With MACE-MPA-0 (machine-learned potential), we obtain for Rb2LiAgThO4 (Cm) a bulk modulus of 33 GPa.

With DFT-LDA, we obtain for Hg5S3Te2 (I-4m2, #119) a bulk modulus of 56 GPa.

Calculations on HfZrTiSe6 (P3m1) with rVV10 yield a bulk modulus of 36 GPa.

Calculations on TiNbRu6 (P4/mmm, #123) with PET-OMAD-S (machine-learned potential) yield a bulk modulus of 264 GPa.

With MACE-MPA-0 (machine-learned potential), we obtain for Ca2BiNbO6 (C2/m) a bulk modulus of 128 GPa.

Calculations on TaNbRh2Pt2Zn2 (C222, #21) with HSE06 hybrid DFT yield a bulk modulus of 237 GPa.

With DFT (PBEsol), we obtain for Cu5As (Cmmm, #65) a bulk modulus of 151 GPa.

With PET-OMAD-S (machine-learned potential), we obtain for CdPtAgAu5 (Immm, #71) a bulk modulus of 159 GPa.

With HSEsol, we obtain for CoBiS (Pmn21, #31) a bulk modulus of 118 GPa.

Calculations on SrPbTi2O6 (Pmm2, #25) with DFT (PBEsol) (remark: doubtful: two programs disagree under PBEsol) yield a bulk modulus of 123 GPa.

Calculations on Y2AgAl7 (P-4m2) with DFT (PBEsol) yield a bulk modulus of 81 GPa.

Calculations on ScRhPtIn (I-4m2, #119) with PET-OMat-S (machine-learned potential) yield a bulk modulus of 146 GPa.

With DFT (PBEsol), we obtain for Au6MgAl (Fm-3m, #225) a bulk modulus of 149 GPa.

Calculations on TiRh2Sn (I4/mmm) with DFT (PBEsol) yield a bulk modulus of 207 GPa.

With HSE06 hybrid DFT, we obtain for Ca3AlN (Pm-3m) a bulk modulus of 53 GPa.

Calculations on Pb4Se2STe (Cm) with PET-MAD-S 1.6 (machine-learned potential) yield a bulk modulus of 46 GPa.

With DFT (PBEsol), we obtain for Ru a bulk modulus of 351 GPa. In experiments on it, the bulk modulus is 321 GPa.

Calculations on Mg3HfZr2Ir3In3 (Imm2, #44) with MACE-MPA-0+D3(BJ) (machine-learned potential) yield a bulk modulus of 163 GPa.

Calculations on NbNiPt (C2/c, #15) with r2SCAN meta-GGA yield a bulk modulus of 237 GPa.

Calculations on Sc2CdO4 (R3m, #160) with DFT (PBEsol) yield a bulk modulus of 152 GPa.

With SevenNet-0 (machine-learned potential), we obtain for Au3Mn2 (I4/mmm, #139) (remark: not the ground state) a bulk modulus of 112 GPa.

Calculations on CaCu2Si (R-3m, #166) with PET-MAD-S 1.6 (machine-learned potential) yield a bulk modulus of 75 GPa.

With DFT (PBEsol), we obtain for Ti3Zn6Si2Ge (C2/m) a bulk modulus of 127 GPa.

Calculations on In6As5N (P31m, #157) with MACE-MPA-0 (machine-learned potential) yield a bulk modulus of 58 GPa.

Calculations on V2Cu (P21/m, #11) with PET-MAD-S 1.6 (machine-learned potential) yield a bulk modulus of 164 GPa.

With PET-OMAD-S (machine-learned potential), we obtain for In2B3P5 (Imm2, #44) a bulk modulus of 105 GPa.

With DFT (PBEsol), we obtain for La5NaS8 (I-4) a bulk modulus of 73 GPa.

With DFT (PBEsol), we obtain for Mg6In2N (P4/mmm) a bulk modulus of 55 GPa.

Calculations on Ta2Nb (I4/mmm, #139) with BEEF-vdW yield a bulk modulus of 188 GPa.

Calculations on V2CuC (R3m, #160) with DFT (PBEsol) yield a bulk modulus of 187 GPa.

Calculations on Ta3Se2 (I4/mmm, #139) with rVV10 yield a bulk modulus of 73 GPa.

With PET-MAD-S 1.6 (machine-learned potential), we obtain for Sn3Si5 (R3m) a bulk modulus of 63 GPa.